- tetragonal MgGa₂GeN₄ in I4̄2m, tetragonal: r2SCAN+rVV10 V/N 11.5 Å^3/atom
- HP-LaPtSn: r2SCAN+rVV10 V/N 23.6 Å^3/atom [lab value: LaPtSn (Pnma): volume = 23.63 Å³/atom (diffraction)]
- monoclinic barium tin sulfide (BaSn₃S₄) in Pm, monoclinic: r2SCAN+rVV10 V/N 26.4 Å^3/atom
- hexagonal DyAuIn intermetallic in P6̄2m, hexagonal: PBEsol V/N 22.0 Å^3/atom [lab value: volume = 22.18 Å³/atom (diffraction)]
- orthorhombic sodium silver antimonide (Na₂AgSb) in Cmcm, orthorhombic: r²SCAN V/N 26.2 Å^3/atom [lab value: volume = 26.50 Å³/atom (diffraction)]
- rhombohedral calcium molybdenum selenide (CaMo₆Se₈) in R3̄, rhombohedral: r2SCAN+rVV10 V/N 20.7 Å^3/atom
- triclinic Ca₂MgAl₂Si₃O₁₂ in P1̄, triclinic: r²SCAN V/N 10.7 Å^3/atom
- monoclinic La₅Au₂ intermetallic in C2/c, monoclinic: r²SCAN V/N 33.0 Å^3/atom